First-principles data

| Crystal | Symmetry | Case | Theory | Remark | Result | measured |
|---|---|---|---|---|---|---|
| tetragonal MgSnSeTe | P4/mmm, #123 | - | PBE | - | mass per unit volume 5.310 g/cm³; mean nearest-neighbour distance 2.985 Å; a-axis lattice constant 4.221 Å; unit-cell edge length c 6.135 Å; average distance from the Mg site to its 6 nearest neighbors 3.012 Å | - |
| rhombohedral InGa2AlO6 | R3, #146 | -2% uniaxial strain along [0001] | HSE06@PBE | - | computed min. direct gap 4.197 eV | - |
| monoclinic TaMoS4 | Cm, #8 | - | PBE+D3(BJ) | - | density of electronic states g(E) within roughly 0.2 eV on either side of the Fermi level 0.447 states/eV per atom | - |
| monoclinic Al3V3N8 | Pm, #6 | - | PBEsol | - | V/N 12.0 Å3/atom | - |
| CoPt2Ni3 | Cm | +2.4% biaxial strain in the (100) plane, other dimensions held | MACE-MPA-0 (machine-learned potential) | - | total energy per atom referenced to zero strain 20.22 meV/atom; mean in-plane stress σ∥ (positive = tensile) 9.866 GPa | - |
| hexagonal AlBN2 | P-6m2, #187 | - | rVV10 | - | a-axis lattice constant 2.879 Å; unit-cell edge length c 7.034 Å; mass per unit volume 2.165 g/cm³; mean nearest-neighbour distance 1.662 Å; shortest bond length from Al to its first coordination sphere 1.662 Å; longest Al bond length in the first coordination shell 1.662 Å | - |
| cotunnite-type calcium fluoride | - | at 2.5 GPa | PBEsol | - | V/N 11.9 Å3/atom | CaF2 (Fm-3m) at ambient pressure: volume = 13.59 Å³/atom (diffraction) |
| As4P3I3 | - | sheet | r2SCAN | doubtful | ionisation energy 5.53 eV | - |
| orthorhombic TiMo3S4Se4 | Pmm2, #25 | +2% biaxial strain in the (010) plane | LDA | doubtful: the average over energy may be far from the value at the Fermi level itself, and can even change the other way | density of electronic states g(E) within roughly 0.4 eV on either side of the Fermi level 0.340 states/eV per atom | - |
| zirconium diselenide (ZrSe2) | - | 2D sheet, -1.2% uniaxial strain along a shortest lattice vector | GFN1-xTB (tight binding) | - | min. optical phonon freq. at Γ (imag. as negative) 113.2 cm-1 | - |
| orthorhombic Ba2ZnBiSb | Ima2, #46 | - | PBE | - | computed min. direct gap 0.420 eV | - |
| tetragonal Mg2HfSiP4 | I-4, #82 | at 10 GPa | PBEsol | - | density of electronic states g(E) within roughly 0.2 eV on either side of the Fermi level 0.419 states/eV per atom | - |
| rock-salt HfC | Fm-3m | - | LDA | - | V/N 11.9 Å3/atom | - |
| tetragonal In3PSb2 | I4/mmm, #139 | - | PET-OMAD-S (machine-learned potential) | - | enthalpy of formation 0.04 eV per atom | - |
| Ga3Al2BN6 | Cm | at 6 GPa | HSE06@PBE | - | computed bandgap energy 4.60 eV | - |
| monoclinic aluminum chloride (AlCl3) | C2/m, #12 | -2% biaxial strain in the (001) plane | revPBE+D3(BJ) | - | total energy per atom referenced to zero strain 5.925 meV/atom; mean in-plane stress σ∥ (positive = tensile) -2.317 GPa | - |